DFT results

rock-salt silver chloride in #225 (on the r2SCAN structure) was studied in DFT-PBEsol (remark: on the structure from r²SCAN), where its ε∞ equals 5.33. Experimentally, AgCl (Fm-3m) has an electronic permittivity of 3.97.
Within DFT-HSE06, CdCl2-type cobalt(II) chloride in #166 is found to have an ε∞ of 2.96.
Ca2ZnSi2O7 in P-421m (on the r2SCAN+rVV10 structure) was studied in DFT-r2SCAN, where its ε∞ equals 2.89.
Within DFT (LDA), zinc-blende gallium arsenide is found to have an ε∞ of 14.0. In the lab, it shows an electronic permittivity of 10.9 (300 K).
green phase BaTm2CuO5 was studied in PBE0, where its ε∞ equals 4.14.
Within DFT-r2SCAN, rock-salt magnesium sulfide is found to have an ε∞ of 4.81. In experiments on it, the electronic permittivity is 5.1 (rock salt).
alpha-tin monosulfide in #62 (on the r2SCAN+rVV10 structure) was studied in r2SCAN+rVV10 with independent particles and G0W0's gap, where its ε∞ equals 11.6. When it is measured, the electronic permittivity is 19 (single crystal, along b, 300 K, oscillator fit to polarised far-infrared reflectivity).
Within DFT-r2SCAN, cadmium tin phosphide chalcopyrite is found to have an ε∞ of 10.7. As measured, it has an electronic permittivity of 10 (chalcopyrite).
Within r2SCAN0, rock-salt rubidium iodide is found to have an ε∞ of 2.57. Experimentally, RbI (Fm-3m) has an electronic permittivity of 2.63 (NaCl type).
Within r2SCAN+rVV10 with independent particles and HSE06's gap, InBr in Cmcm (on the r2SCAN+rVV10 structure) is found to have an ε∞ of 7.40. Measurements on it find an electronic permittivity of 6.5.
Within DFT-HSE06, orthorhombic ytterbium ferrite is found to have an ε∞ of 5.04.
CoBr2 in P-3m1 (on the r2SCAN+U+rVV10 structure) was studied in r2SCAN+U+rVV10 with independent particles and HSE06's gap, where its ε∞ equals 4.13.
boron nitride (BN) in #216 (on the r2SCAN structure) was studied in r2SCAN with independent particles and HSE06's gap, where its ε∞ equals 4.19. When it is measured, the electronic permittivity is 4.5 (cubic, 300 K).
Within DFT-HSE06, orthorhombic copper germanate in #51 (on the r2SCAN+D3 structure) (remark: on the structure from r²SCAN+D3) is found to have an ε∞ of 3.47. Measurements on it find an electronic permittivity of 3.5 (along x).
calciotantite (CaTa4O11) was studied in PBE0, where its ε∞ equals 4.34.
bismutocolumbite (bismuth niobate) was studied in DFT-PBEsol, where its ε∞ equals 6.24.
Within PBE0, 1:2 ordered perovskite barium magnesium tantalate is found to have an ε∞ of 4.04.
sodium bromate (NaBrO3) in #198 was studied in DFT-r2SCAN, where its ε∞ equals 2.67.
Within DFT (LDA), zinc-blende indium phosphide is found to have an ε∞ of 11.6. In the lab, it shows an electronic permittivity of 9.6 (cubic).
zinc-blende gallium phosphide in #216 was studied in r2SCAN0, where its ε∞ equals 8.41. Experiment gives it an electronic permittivity of 9.11 (cubic).
orthorhombic CsPbBr3 in Pnma was studied in HSEsol, where its ε∞ equals 4.05.
Within B3LYP, potassium nitrate phase II is found to have an ε∞ of 1.98.
Within r2SCAN with independent particles and r2SCAN's gap, zinc-blende AlAs in F-43m (on the r2SCAN structure) is found to have an ε∞ of 8.43. Measurements on it find an electronic permittivity of 8.16 (sphalerite, extrapolated to high frequency).
Within revPBE, indium(I) iodide (InI) in #63 (remark: it relaxed far from the starting structure) is found to have an ε∞ of 3.96. As measured, InI (Cmcm) has an electronic permittivity of 7.7.
rutile-type zinc fluoride was studied in r2SCAN0, where its ε∞ equals 2.24.
Cu3CdTi4O12 in Im-3 was studied in revPBE, where its ε∞ equals 10.5.
Within HSEsol, lithium metagermanate (Li2GeO3) in #36 is found to have an ε∞ of 2.79.
Within DFT-r2SCAN, scheelite-type sodium periodate (on the r2SCAN+D4 structure) is found to have an ε∞ of 3.03.
YAG (YAG) in #230 was studied in DFT (LDA), where its ε∞ equals 3.65. Experiment gives it an electronic permittivity of 3.5 (garnet).
Within PBE+D3, gamma-silver iodide is found to have an ε∞ of 5.30. In experiments on it, the electronic permittivity is 4.9 (zincblende).
LiBa4Ta3O12 in #186 was studied in DFT-PBE, where its ε∞ equals 4.64.
olivine LFP was studied in DFT-PBEsol, where its ε∞ equals 4.44.